Calculations on As substituting for Te (site 1 of 2) in In3GaTe2Se2 (P3m1) (1 in 8) with PBE+D3(BJ) yield an a-axis length of 4.112 angstrom, a lattice parameter c of 16.78 angstrom, an avg. dopant–NN distance (3 neighbors) of 2.613 angstrom and a change in average atomic volume of -1.939 %.

In experiments on Ca3BN3 (P4/mmm), a = 3.549, c = 8.214 Å (diffraction). With DFT-PBE, we obtain for Ca3BN3 (P4/mmm, No. 123) an a-axis length of 3.571 angstrom and a lattice parameter c of 8.169 angstrom.

Calculations on Cd substituting for Ga (site 2 of 3) in GaAlP2 (P3m1) (1 in 9) with DFT-PBEsol yield an a-axis length of 3.851 angstrom, a lattice parameter c of 19.14 angstrom, an avg. dopant–NN distance (4 neighbors) of 2.506 angstrom and a change in average atomic volume of 1.043 %.

With r2SCAN+D3(BJ), we obtain for As substituting for Se (site 5 of 7) in W2Mo2SSe7 (Pm) (1 in 14) an a-axis length of 5.701 angstrom, a unit cell dimension b of 3.293 angstrom, a lattice parameter c of 12.78 angstrom, an avg. dopant–NN distance (3 neighbors) of 2.508 angstrom and a change in average atomic volume of -0.948 %.

Calculations on Si3CGe2 (I-4m2, No. 119) with DFT-PBEsol yield an a-axis length of 3.610 angstrom, a lattice parameter c of 15.60 angstrom, a ρ_calc of 3.945 g/cm³, a mean nearest-neighbour distance of 2.184 angstrom and a minimum distance between any two atoms of 2.049 angstrom.

Calculations on the point defect O_N (site 5 of 6) in Mo7CrN8 (Cm, No. 8) (1 in 16) with DFT-PBE yield an a-axis length of 9.936 angstrom, a unit cell dimension b of 5.708 angstrom, a lattice parameter c of 5.622 angstrom, an avg. dopant–NN distance (6 neighbors) of 2.273 angstrom and a change in average atomic volume of 0.500 %.

With DFT-PBEsol, we obtain for the point defect In_Sn in Si3Ge2Sn (P3m1, No. 156) (1 in 4) an a-axis length of 3.988 angstrom, a lattice parameter c of 10.00 angstrom, an avg. dopant–NN distance (4 neighbors) of 2.555 angstrom and a change in average atomic volume of -0.394 %.

With DFT-PBE, we obtain for the point defect Ga_Sn in SnSi2C3 (P3m1, No. 156) (1 in 4) an a-axis length of 3.224 angstrom, a lattice parameter c of 8.046 angstrom, an avg. dopant–NN distance (4 neighbors) of 2.018 angstrom and a change in average atomic volume of -2.766 %.

Calculations on ScGeSbTe4 (R3m, No. 160) with rev-vdW-DF2 yield an a-axis length of 4.188 angstrom and a lattice parameter c of 41.20 angstrom.

Calculations on TiNiGeSi (Pmn21) with DFT-PBEsol yield an a-axis length of 3.814 angstrom, a unit cell dimension b of 5.622 angstrom, a lattice parameter c of 5.035 angstrom, a ρ_calc of 6.376 g/cm³, a mean nearest-neighbour distance of 2.420 angstrom and a minimum distance between any two atoms of 2.352 angstrom.

Calculations on AlIn2GaO6 (P-6m2, No. 187) with DFT-PBE yield an a-axis length of 3.327 angstrom and a lattice parameter c of 12.11 angstrom.

Experiment gives Nb (Im-3m) a = 3.29 Å (bcc) and a density of 8.57 g/cm³ (bc cubic, 293 K). With DFT-PBEsol, we obtain for Nb (Im-3m) an a-axis length of 3.266 angstrom, a ρ_calc of 8.853 g/cm³, a mean nearest-neighbour distance of 2.829 angstrom and a minimum distance between any two atoms of 2.829 angstrom.